{"compound": "WCu2Te4", "space_group": "No. 121", "method": "HSE06", "computed minimum vertical gap between the valence and conduction bands [eV]": 1.29}
{"compound": "Sn2Th2N2S3", "space_group": "No. 166", "method": "HSE06", "computed minimum vertical gap between the valence and conduction bands [eV]": 1.24, "D_calc [g/cc]": 7.05, "energy relative to competing phases [meV/atom]": 67}
{"compound": "gallium dibromide", "space_group": "No. 52", "method": "HSE06", "computed minimum vertical gap between the valence and conduction bands [eV]": 3.72}
{"compound": "SnBi12O20", "space_group": "No. 197", "method": "r²SCAN", "computed minimum vertical gap between the valence and conduction bands [eV]": 3.26}
{"compound": "NbCa3KN4", "space_group": "No. 88", "method": "r²SCANh", "computed minimum vertical gap between the valence and conduction bands [eV]": 2.89, "D_calc [g/cc]": 3.12}
{"compound": "TaRbAs2", "space_group": "No. 122", "method": "r²SCAN", "computed minimum vertical gap between the valence and conduction bands [eV]": 0.70}
{"compound": "Li2Br3O4Cl", "space_group": "No. 1", "method": "HSE06", "computed minimum vertical gap between the valence and conduction bands [eV]": 2.88}
{"compound": "SrLuRuH5", "space_group": "Imm2", "method": "HSE06", "computed minimum vertical gap between the valence and conduction bands [eV]": 1.10}
{"compound": "W2Tm3O3S4Cl3", "space_group": "No. 143", "method": "HSE06", "remark": "4f levels left out", "computed minimum vertical gap between the valence and conduction bands [eV]": 2.30}
{"compound": "TaTl2KSe4", "space_group": "No. 121", "method": "HSE06", "computed minimum vertical gap between the valence and conduction bands [eV]": 2.90}
{"compound": "barium tantalum oxynitride", "space_group": "No. 26", "method": "HSE06", "computed minimum vertical gap between the valence and conduction bands [eV]": 2.35}
{"compound": "molybdenum trioxide", "space_group": "No. 159", "method": "r²SCAN+rVV10", "computed minimum vertical gap between the valence and conduction bands [eV]": 2.90, "experiment": "MoO3 (orthorhombic alpha-MoO3, Pnma): smallest direct gap 3.2 eV (nanostructure, diffuse reflectance spectroscopy)"}
{"compound": "beta-tin selenide", "space_group": "No. 63", "method": "r²SCAN+rVV10", "computed minimum vertical gap between the valence and conduction bands [eV]": 0.58, "experiment": "SnSe (Pnma): smallest direct gap 1.3 eV (bulk)"}
{"compound": "In2Bi2Te3Se2", "space_group": "No. 166", "method": "HSE06", "computed minimum vertical gap between the valence and conduction bands [eV]": 0.62}
{"compound": "RbSrBi", "space_group": "P4/nmm", "method": "HSE06", "computed minimum vertical gap between the valence and conduction bands [eV]": 1.29}
{"compound": "CsHBr4", "space_group": "No. 12", "method": "HSE06", "computed minimum vertical gap between the valence and conduction bands [eV]": 3.48}
{"compound": "SiTeSe", "space_group": "Cc", "method": "HSE06", "computed minimum vertical gap between the valence and conduction bands [eV]": 2.63}
{"compound": "NbTiSbO6", "space_group": "No. 2", "method": "HSE06", "computed minimum vertical gap between the valence and conduction bands [eV]": 3.44}
{"compound": "CaSrIBr3", "space_group": "No. 7", "method": "HSE06", "computed minimum vertical gap between the valence and conduction bands [eV]": 5.03, "computed band gap including spin-orbit coupling [eV]": 4.80}
{"compound": "tellurium tetrafluoride", "space_group": "No. 19", "method": "HSE06", "computed minimum vertical gap between the valence and conduction bands [eV]": 5.82}
{"compound": "Bi3LiO4Br2", "space_group": "No. 38", "method": "HSE06", "computed minimum vertical gap between the valence and conduction bands [eV]": 4.00}
{"compound": "TaZrCuS5", "space_group": "No. 36", "method": "HSE06", "computed minimum vertical gap between the valence and conduction bands [eV]": 0.66}
{"compound": "Na3SeF", "space_group": "Pm-3m", "method": "HSE06", "computed minimum vertical gap between the valence and conduction bands [eV]": 3.45}
{"compound": "AsTeI", "space_group": "No. 12", "method": "r²SCAN+D4", "computed minimum vertical gap between the valence and conduction bands [eV]": 1.07}
{"compound": "SrCsPS4", "space_group": "No. 62", "method": "r²SCAN+rVV10", "computed minimum vertical gap between the valence and conduction bands [eV]": 3.02}
{"compound": "KNbWO6", "space_group": "Ima2", "method": "HSE06", "computed minimum vertical gap between the valence and conduction bands [eV]": 4.75, "D_calc [g/cc]": 4.84}
{"compound": "ZrLi2K2Te4", "space_group": "No. 12", "method": "HSE06", "computed minimum vertical gap between the valence and conduction bands [eV]": 0.90}
{"compound": "GaRb2BrF4", "space_group": "No. 123", "method": "HSE06", "computed minimum vertical gap between the valence and conduction bands [eV]": 4.08}
{"compound": "yttrium chloride", "space_group": "No. 12", "method": "HSE06", "computed minimum vertical gap between the valence and conduction bands [eV]": 6.13}
{"compound": "ilmenite-type calcium metaplumbate", "space_group": "No. 148", "method": "r²SCAN", "computed minimum vertical gap between the valence and conduction bands [eV]": 2.21}
{"compound": "tantalum pentoxide", "space_group": "No. 82", "method": "HSE06", "computed minimum vertical gap between the valence and conduction bands [eV]": 4.52, "D_calc [g/cc]": 7.67, "experiment": "Ta2O5 (Amm2): band gap 4.0 eV (powder, diffuse reflectance); Ta2O5 (rhombic): density 8.2 g/cm³"}
{"compound": "Zn14As2S17", "space_group": "Cm", "method": "HSE06", "computed minimum vertical gap between the valence and conduction bands [eV]": 2.88}